DFT results

Task: estimate the DFT (r2SCAN) result for CsP$_{2}$N$_{3}$F$_{2}$ in Pmn2$_{1}$, No. 31.
Answer: volume 17.2 Å³ per atom

Q: What does DFT (r2SCAN) give for calcium superoxide in P4/mmm, No. 123?
A: The volume is 13.3 Å³ per atom.

Task: estimate the DFT (r2SCAN) result for Cu$_{2}$PbO$_{3}$ in Cmme, No. 67.
Answer: volume 12.8 Å³ per atom

Task: estimate the r2SCAN+rVV10 result for La$_{3}$LiNI$_{3}$ in P-31m, No. 162.
Answer: volume 28.8 Å³ per atom

Task: estimate the optB86b-vdW result for BiI3-type erbium iodide.
Answer: volume 40.8 Å³ per atom

Task: estimate the DFT (r2SCAN) result for VOsNa$_{2}$O$_{6}$ in P2$_{1}$/c, No. 14.
Answer: volume 10.5 Å³ per atom

Q: What does r2SCAN+rVV10 give for Cr$_{4}$Al$_{2}$Cs$_{3}$F$_{21}$ in Cmcm, No. 63?
A: The volume is 14.8 Å³ per atom.

Q: What does r2SCAN+rVV10 give for U$_{2}$Th$_{3}$Sb$_{4}$ in P6$_{3}$/mcm, No. 193?
A: The volume is 28.2 Å³ per atom.

Q: What does DFT (r2SCAN) give for Zn$_{2}$LaNaGe$_{2}$ in P-3m1, No. 164?
A: The volume is 21.5 Å³ per atom.

Q: What does DFT (r2SCAN) give for Si$_{2}$O$_{13}$S$_{3}$ in Ia-3, No. 206?
A: The volume is 16.3 Å³ per atom.

Task: estimate the DFT-PBE result for Al$_{4}$O$_{5}$F$_{2}$ in Amm2, No. 38.
Answer: volume 10.6 Å³ per atom

Task: estimate the DFT (r2SCAN) result for Al$_{12}$Li$_{7}$ in F-43m, No. 216.
Answer: volume 19.1 Å³ per atom

Task: estimate the r2SCAN+U result for Mn$_{3}$O$_{2}$F$_{2}$ in P-4m2, No. 115.
Answer: volume 13.2 Å³ per atom

Q: What does r2SCAN+U give for AlCrO$_{7}$As in P1, No. 1?
A: The volume is 12.1 Å³ per atom.

Task: estimate the r2SCAN+rVV10 result for NiSnO2(OH)2 in Pc.
Answer: volume 9.7 Å³ per atom

Q: What does DFT (r2SCAN) give for Cs2NaP7 in P1?
A: The volume is 30.8 Å³ per atom.

Q: What does DFT (r2SCAN) give for Ac2CoNpO6 in P21/c?
A: The volume is 14.9 Å³ per atom.

Q: What does DFT (r2SCAN) give for Ta$_{3}$Ba$_{2}$RbO$_{10}$ in P4/mmm, No. 123?
A: The volume is 15.4 Å³ per atom.

Q: What does HSE06+D3 give for NaSbTeSe in R3m, No. 160?
A: The volume is 26.4 Å³ per atom.

Task: estimate the DFT (r2SCAN) result for Zn$_{14}$Ag$_{3}$Ca$_{2}$ in R3m, No. 160.
Answer: volume 16.4 Å³ per atom

Task: estimate the r2SCAN+rVV10 result for spinel manganese chromite.
Answer: volume 10.6 Å³ per atom
Experiment gives it a volume of 10.72 Å³/atom (diffraction).

Task: estimate the DFT (r2SCAN) result for CuCN in P63mc.
Answer: volume 11.8 Å³ per atom

Task: estimate the r2SCAN+rVV10 result for NaMoO2 in P-1.
Answer: volume 10.4 Å³ per atom

Q: What does DFT (r2SCAN) give for Ag$_{4}$Mn in P-3m1, No. 164?
A: The volume is 17.0 Å³ per atom.